PET-OMat-S+D3(BJ) (machine-learned potential) gives C8H10 (space group Pbca) ((100) biaxial strain, ε = -4.5%) (remark: doubtful: it relaxed to a cell whose proportions differ from the given one's by over 8%) a volume per atom of 9.3 Å³/atom. As measured, unstrained C8H10 (Pbca) has a volume of 9.77 Å³/atom (150 K, diffraction).
GAM predicts that NiSiP2 (space group P-4m2) ((001) biaxial strain, ε = +1%) has a volume per atom of 17.0 Å³/atom.
r2SCAN+D3(BJ) gives AgTi2 (space group I4/mmm) (under uniaxial strain of -2.25% in the [001] direction) a volume per atom of 16.7 Å³/atom.
PET-OMat-S (machine-learned potential) predicts that LiS (space group P63/mmc) has a volume per atom of 16.4 Å³/atom.